GGA-PBEsol run on BiSr2SbO6 (R-3) finished: volume = 15 Å³ per atom
GFN1-xTB (tight binding) run on ordered Sn0.5Ge0.5 (P-6m2), +1.5% uniaxial strain along [0001] finished: volume = 29 Å³ per atom
r2SCAN+rVV10 run on Cu8Ni (I4/mmm) finished: volume = 11 Å³ per atom
TM run on NbKO3 (R-3) finished: volume = 15 Å³ per atom [observed: NbKO3 (P4mm): volume = 12.98 Å³/atom (diffraction)]
DFT-LDA run on GePb2Te3 (P-3m1), at 2 GPa finished: volume = 29 Å³ per atom
PET-MAD-S 1.6 (machine-learned potential) run on HgCdTeSe (Cm) finished: volume = 32 Å³ per atom
r2SCAN+D3(BJ)-ATM run on Bi2Ti4Sb5As (Amm2), -1.2% biaxial strain in the (010) plane finished: volume = 21 Å³ per atom
PET-MAD-S 1.6 (machine-learned potential) run on Ti4In3 (P6/mmm) finished: volume = 19 Å³ per atom